{"compound": "GaBSb2", "space_group": "R3m", "method": "PBEsol", "unit-cell edge length a [Å]": 3.990, "c [Å]": 19.95}
{"compound": "1T-tin(IV) selenide", "space_group": "P-3m1", "system": "2D sheet, 4 layers thick", "method": "PBE+D3(BJ)", "average nearest-neighbor distance [Å]": 2.728, "distance between the outermost atomic planes [Å]": 21.22, "mean interlayer distance [Å]": 6.009}
{"compound": "SnO2", "space_group": "P3221", "system": "(0001) surface, 6.3 Å film", "method": "HSE06@PBE", "computed min. direct gap [eV]": 2.951, "measured": "bulk SnO2 (P42/mnm): band gap 3.6 eV (300 K, optical)"}
{"compound": "Sb6SeTe8", "space_group": "Cm", "method": "PET-OMAD-S+D3(BJ) (machine-learned potential)", "Voigt–Reuss–Hill shear modulus [GPa]": 22.16, "isotropic Young's modulus in the Voigt–Reuss–Hill (VRH) scheme [GPa]": 57.78, "Hill-averaged Poisson ratio": 0.304}
{"compound": "CdSnSeTe", "space_group": "R3m", "method": "PBEsol", "unit-cell edge length a [Å]": 4.242, "c [Å]": 20.33, "D_calc [g/cm^3]": 6.880, "average nearest-neighbor distance [Å]": 2.919, "minimum nearest-neighbour distance [Å]": 2.843}
{"compound": "TaNb2CN2", "space_group": "P3m1", "system": "substitutional F impurity at the C site, site fraction 1/4", "method": "r2SCAN", "remark": "doubtful", "density of electronic states g(E) within roughly 0.4 eV on either side of the Fermi level [states/eV per atom]": 0.184}
{"compound": "TiP-type zirconium monoarsenide", "method": "PBE", "unit-cell edge length a [Å]": 3.833, "c [Å]": 12.96, "measured": "a = 3.805 Å (powder X-ray diffraction)"}
{"compound": "ZrSn2S6", "system": "substitutional P impurity at the S site (next to 1 Sn and 2 Zr) in a sheet, with 8.33% phosphorus", "method": "LDA", "electron affinity [eV]": 6.1}
{"compound": "rock-salt magnesium sulphide", "system": "neutral S interstitial, 32-atom supercell, Mg-rich conditions", "method": "SCAN", "remark": "doubtful: the cell, or its vacuum, may be too small for this result", "formation enthalpy [eV]": 6.1}
{"compound": "Al5GaAs4Sb2", "space_group": "P1", "method": "PET-OMat-S+D3(BJ) (machine-learned potential)", "V/N [Å³/atom]": 25}
{"compound": "t-barium tetrafluorostannate", "system": "2D sheet, 1 layer thick", "method": "PBE+D3(BJ)", "ionisation energy [eV]": 5.6}
{"compound": "ordered Ta0.5Nb0.5C", "space_group": "P-6m2", "system": "neutral missing Ta atom, relative to the pure elements, supercell of 32 atoms", "method": "PBEsol", "formation enthalpy [eV]": 4.9}
{"compound": "SnSi5", "space_group": "Imm2", "system": "(010) slab, 5.9 Å thick hydrogen-passivated film", "method": "PBE", "ionisation energy [eV]": 4.3}
{"compound": "ordered In0.2Ga0.4Al0.4As", "space_group": "R3m", "system": "(11-20) slab, film thickness 8.2 Å", "method": "HSE06+D3(BJ)", "computed VBM–CBM gap [eV]": 1.8}
{"compound": "ordered Mg0.5Zn0.5O", "space_group": "P3m1", "system": "(11-20) slab, film thickness 6.5 Å", "method": "HSE06@PBE", "electron affinity [eV]": 3.3}
{"compound": "Au2In3Sn", "space_group": "R-3m", "system": "(10-11) slab, film thickness 4.0 Å", "method": "r2SCAN", "electron work function [eV]": 4.2}